Task: estimate the GW (G0W0 from PBE) result for InAl3N4 [Pm].
Answer: theoretical smallest direct gap 3.209 eV

Q: What does PBE+D3(BJ) give for magnesium germanium nitride [R3m] (remark: doubtful: it includes the strain energy of another functional's geometry)?
A: The formation energy is -0.48 eV per atom.

Q: What does PBEsol give for Ce2SbO2 [I4/mmm] (on the lattice of Ce2BiO2)?
A: The theoretical band gap is 0.00 eV.

Q: What does MACE-MPA-0+D3(BJ) (machine-learned potential) give for BaMg2P2 [P-3m1] (-1.2% (10-10) biaxial strain)?
A: The volume is 23.7 Å³ per atom.

Q: What does LAK give for Mg3ZnO4 [Pmmm] (under uniaxial strain of -1% in the [100] direction)?
A: The theoretical band gap is 4.05 eV.

Q: What does SevenNet-0 (machine-learned potential) give for TiW [Pm-3m] (under uniaxial strain of -2.4% in the [111] direction)?
A: The lowest optical phonon at the zone centre (negative if imaginary) is 161.8 cm⁻¹.

Task: estimate the PBE result for ScInN2 [R-3m].
Answer: mean electron effective mass 0.42 electron masses

Q: What does PBE+D3 give for SiSe2 [Ibam] (-2.4% uniaxial strain along [001])?
A: The theoretical band gap is 1.60 eV.
Experimentally, unstrained SiSe2 (phase not stated) has a band gap of 2.4 eV.

Q: What does HSE06 give for WVO4 [Cmmm]?
A: The largest spin moment on one atom is 1.851 μB.

Q: What does PBEsol give for double perovskite Ba2CoWO6?
A: The lattice constant a is 8.033 Å, the density is 7.859 g/cm³ and the mean distance to the nearest neighbour is 2.133 Å.
Experiment gives Ba2CoWO6 (Fm-3m) a = 8.103 Å (diffraction).

Task: estimate the PET-MAD-S 1.6 (machine-learned potential) result for Zn6P3As [R-3m].
Answer: volume 18.5 Å³ per atom

Task: estimate the HSE06 result for Li5NCl2 [R-3m].
Answer: theoretical smallest direct gap 3.200 eV

Q: What does HSE06@PBE give for YGa4AlN6 [Cm]?
A: The theoretical band gap is 3.21 eV.

Q: What does r2SCAN give for C49 titanium digermanide?
A: The volume is 16.1 Å³ per atom.
Experimentally, TiGe2 (Fddd) has a volume of 15.97 Å³/atom (diffraction).

Q: What does PBEsol give for Nb2TiRe [P2/m] (+2.4% biaxial strain in the (001) plane)?
A: The density of states within about 0.2 eV of the Fermi level is 0.998 states/eV per atom, the energy relative to the unstrained cell is 17.81 meV/atom and the mean in-plane stress, positive in tension is 7.165 GPa.

Task: estimate the PET-OMat-S (machine-learned potential) result for Mg3Pt3As4 [P-43m].
Answer: shear modulus (Hill average) 13.66 GPa, Young's modulus (Hill average) 38.77 GPa, elastic constant C11 104.8 GPa, elastic constant C12 68.67 GPa, elastic constant C13 64.42 GPa and elastic constant C33 112.5 GPa